DFT-PBE predicts that wurtzite InAs (space group P63mc) has a volume of 29.5 Å³/atom. In experiments on InAs (F-43m), the volume is 27.79 Å³/atom (diffraction). MACE-MPA-0 (machine-learned potential) predicts that Al2InGaS6 (space group R3) has a volume of 19.0 Å³/atom. PET-OMat-S (machine-learned potential) gives monoclinic Cd$_4$S$_2$SeTe (space group Cm) a volume of 29.5 Å³/atom. rVV10 predicts that monoclinic SiSI$_2$ (space group C2/m) (-3% uniaxial strain along [010]) has a volume of 32.5 Å³/atom. PET-OMat-S+D3(BJ) (machine-learned potential) gives vacancy-ordered double perovskite Cs$_2$HfCl$_6$ (+1.5% biaxial strain in the (110) plane) a volume of 32.0 Å³/atom. PET-MAD-S 1.6 (machine-learned potential) predicts that tetragonal WMoN (space group I4$_1$md) (-2% uniaxial strain along [110]) has a volume of 11.9 Å³/atom. vdW-DF2 gives monoclinic ordered Sn$_{0.5}$Ge$_{0.5}$O$_2$ (space group P2$_1$/c) (+1% biaxial strain in the (001) plane) a volume of 12.3 Å³/atom. DFT-r2SCAN gives Zr$_2$CSn MAX phase (-1.5% biaxial strain in the (0001) plane) a volume of 17.8 Å³/atom. DFT-r2SCAN predicts that orthorhombic HfNbTi$_2$O$_8$ (space group Pmmm) has a volume of 11.3 Å³/atom. PET-OMat-S (machine-learned potential) predicts that trigonal Mg$_2$Hg$_4$S$_3$Te$_3$ (space group P3m1) has a volume of 30.5 Å³/atom. PET-OMat-S (machine-learned potential) predicts that monoclinic Na$_3$ScF$_6$ has a volume of 13.7 Å³/atom. Measurements on Na3ScF6 (P21/c) find a volume of 13.20 Å³/atom (diffraction). optB88-vdW gives orthorhombic Mg$_5$ZnO$_6$ (space group Cmmm) (at 7.5 GPa) a volume of 9.3 Å³/atom. DFT-r2SCAN predicts that InGa5As6 (space group P3m1) has a volume of 23.7 Å³/atom. EAM (force field) predicts that hexagonal close-packed Ru (-1.2% biaxial strain in the (11-20) plane) has a volume of 13.4 Å³/atom. As measured, unstrained Ru (P63/mmc) has a volume of 13.55 Å³/atom (diffraction). PET-OMAD-S (machine-learned potential) predicts that orthorhombic ordered Mg$_{0.4}$Zn$_{0.6}$O (space group Immm) (at 4 GPa) has a volume of 10.3 Å³/atom. GFN1-xTB (tight binding) predicts that RuO2 (space group P42/mnm) has a volume of 10.6 Å³/atom. Experiment gives it a volume of 10.45 Å³/atom (diffraction). DFT-PBE gives beta-quartz SiO$_2$ (+0.5% biaxial strain in the (0001) plane) a volume of 14.1 Å³/atom. When unstrained SiO2 (P6222) is measured, the volume is 13.23 Å³/atom (diffraction). DFT (LDA) gives 3R-MoSe$_2$ a volume of 19.3 Å³/atom. DFT-PBEsol gives tetragonal Au$_2$ZnSnS$_4$ (space group I$\bar{4}$2m) a volume of 22.1 Å³/atom. PET-MAD-S 1.6 (machine-learned potential) gives tetragonal Cu$_2$ZnSnS$_4$ (space group I$\bar{4}$) a volume of 19.9 Å³/atom. Experiment gives it a volume of 20.02 Å³/atom (293 K, diffraction). DFT-PBEsol gives YCo5 (space group P6/mmm) a volume of 13.1 Å³/atom. In experiments on it, the volume is 14.06 Å³/atom (diffraction). rev-vdW-DF2 gives trigonal SnMoSe$_4$ (space group P$\bar{3}$m1) a volume of 23.1 Å³/atom. PET-OMat-S (machine-learned potential) gives tetragonal RuIr$_2$Si$_6$ (space group I4/mmm) a volume of 15.6 Å³/atom. MACE-MPA-0 (machine-learned potential) gives hexagonal Ti$_2$Ru$_2$AsP (space group P$\bar{6}$) a volume of 14.5 Å³/atom.